[PBE] Zn2CdMgS4 (P3m1): harmonic mean of the directional hole effective masses = 0.533 m_0, G_H = 23.58 GPa, Hill-averaged Young's modulus = 62.64 GPa, C11 = 92.53 GPa, C12 = 46.55 GPa
[rev-vdW-DF2] 2H-tungsten disulfide, 2D sheet, 3 layers: E_vac − E_CBM = 4.22 eV; vs experiment: WS2 (R3m): electron affinity = 3.62 eV (film, 1 layer, inverse photoemission with UPS)
[TPSS] InAlNb6 (Pm-3): mean atomic volume = 17.9 Å^3/atom
[RPBE] anti-NiAs-type niobium nitride: density of states within about 0.4 eV of the Fermi energy = 0.209 states/eV per atom
[PBE+D3(BJ)] BiSb3Se2S4 (Cm): E_f = -0.35 eV per atom
[PBEsol+D3] SiS2 (P21/c), sheet, 2 layers: ionization energy = 6.45 eV
[PBE+D3(BJ)] lead tetrafluoride (I4/mmm), 2D sheet, 2 layers (remark: doubtful): harmonic mean of the directional hole effective masses = 5.709 m_0
[HSE06] (11-20) alpha-germanium telluride surface (R3m), 6.3 Å film: ionization energy = 5.22 eV